First-principles data

[PBEsol] orthorhombic ScFeC₂ (space group Amm2), +1.6% biaxial strain in the (001) plane: total magnetic moment per atom = 0.23 μB per atom
[r2SCAN0] Cd3BeSeTe3 (space group P3m1): calculated minimum direct band gap = 2.365 eV
[PET-MAD-S 1.6 (machine-learned potential)] orthorhombic In₃Al₄As₆Sb (space group Imm2): Voigt–Reuss–Hill shear modulus = 31.14 GPa, Hill Young's modulus EH = 79.75 GPa, isotropic Poisson ratio (VRH) = 0.281, Vickers hardness predicted by an empirical model = 4.702 GPa, longitudinal wave speed cL in a polycrystal = 4.678 km s⁻¹, isotropic aggregate VS = 2.583 km s⁻¹
[LDA] monoclinic Ti₃MoSi₄ (space group Pm), -1.5% biaxial strain in the (001) plane: calculated E_gap = 0.00 eV
[PET-OMat-S (machine-learned potential)] tetragonal MnCuZn₆ (space group P4/mmm): V/N = 13.9 Å^3/atom
[r²SCAN] monoclinic NbAu₆Ag (space group C2/m), -3.6% uniaxial strain along [001], other dimensions held: ⟨dNN⟩ = 2.823 Å, minimum first-shell distance around Ag = 2.852 Å, longest Ag bond length in the first coordination shell = 2.921 Å
[HSE06@PBE] antifluorite Mg₂Si, +2.4% uniaxial strain along [111]: calculated E_gap = 0.53 eV [measured: unstrained Mg2Si (Fm-3m): band gap = 0.8 eV (approximate value)]
[SevenNet-l3i5 (machine-learned potential)] orthorhombic Zr₂Co₃NiSi₄ (space group C222): ΔHf = -0.83 eV per atom
[PBEsol] orthorhombic VAu₂ (space group Cmcm), -1.5% biaxial strain in the (001) plane: longest V bond length in the first coordination shell = 2.790 Å, strain perpendicular to the (001) plane = 0.842 %
[MACE-MPA-0 (machine-learned potential)] monoclinic Sn₃GeTe₄ (space group P2/c), +1.5% uniaxial strain along [001]: V/N = 31.5 Å^3/atom
[LDA] rock-salt GeS (space group Fm-3m): V/N = 18.5 Å^3/atom [measured: GeS (Pnma): volume = 20.48 Å³/atom (diffraction)]
[LDA] hexagonal CsRbNiC₂ (space group P6̄m2): V/N = 23.4 Å^3/atom
[r²SCAN] YSc2S3 (space group P-3m1), -2% uniaxial strain along [11-20]: V/N = 18.7 Å^3/atom
[vdW-DF3-opt2] AlNbCN (space group P-6m2): V/N = 10.0 Å^3/atom
[PBEsol+DMFT] tetragonal MnZn₂InN (space group P4/mmm): largest persistent d-electron local moment in the paramagnet = 3.226 μ_B, maximum instantaneous local moment of a d shell = 3.446 μ_B
[rVV10] monoclinic C₈H₆Se₂ (space group P2₁/c), at 1.5 GPa: calculated minimum direct band gap = 2.272 eV
[LDA] α-NiS, -2.25% biaxial strain in the (0001) plane: V/N = 12.1 Å^3/atom [measured: unstrained NiS (P63/mmc): volume = 13.60 Å³/atom (diffraction)]
[MACE-MPA-0 (machine-learned potential)] rhombohedral Ga₅Al₂P₄Sb₃ (space group R3m): V/N = 24.6 Å^3/atom
[HSE06] rhombohedral Tl₆WO₁₂ (space group R3̄): ΔHf = -0.94 eV per atom
[LDA] hexagonal MoReTe₄ (space group P6̄m2): calculated E_gap = 0.00 eV
[r²SCAN] tetragonal NiAg₈ (space group I4/mmm), +2.25% shear strain between [001] and [100]: ⟨dNN⟩ = 2.797 Å, minimum first-shell distance around Ni = 2.787 Å, longest Ni bond length in the first coordination shell = 2.833 Å
[PBEsol] trigonal TlNiAlF₆ (space group P312), +3.6% biaxial strain in the (0001) plane: CBM effective mass = 4.99 mₑ
[r²SCAN] tetragonal Ca₂Pd₃AgGa₄ (space group P4̄m2), +1% biaxial strain in the (001) plane: strain perpendicular to the (001) plane = -1.543 %
[PBEsol+D3] Mg3Cd3S4Se2 (space group P3m1), -3% biaxial strain in the (0001) plane: CBM effective mass = 0.17 mₑ
[SevenNet-0 (machine-learned potential)] Zr2Nb4FeAs2 (space group Amm2): K0 = 145 GPa
[r²SCAN] cubic Y₃AlN (space group Pm3̄m): lowest zone-centre optic mode frequency (negative when imaginary) = 143.0 cm⁻¹
[rVV10] trigonal SiGeS₄ (space group P3̄m1): ΔHf = -0.44 eV per atom
[MACE-MPA-0+D3(BJ) (machine-learned potential)] NpO2F2 (space group R-3m), +1% uniaxial strain along [11-20]: ΔE vs. the undeformed cell = 0.244 meV per atom, σ_uniaxial (tensile > 0) = 0.555 GPa
[rev-vdW-DF2] H8TiAs2F6 (space group P-3m1): ΔHf = -1.30 eV per atom
[r²SCAN] tetragonal Pt₆InSb (space group P4/mmm): ΔHf = -0.33 eV per atom
[PBEsol] trigonal Nb₂Ti₃V₄ (space group P3̄m1), +2% biaxial strain in the (0001) plane: N(E) within ~0.2 eV of EF = 1.162 states/eV per atom, ΔE vs. the undeformed cell = 6.559 meV per atom, ⟨σ∥⟩ (tension positive) = 3.651 GPa
[r²SCAN] tetragonal Zn₂Cd₂S₂TeSe (space group P4/mmm): N(E) within ~0.2 eV of EF = 0.183 states/eV per atom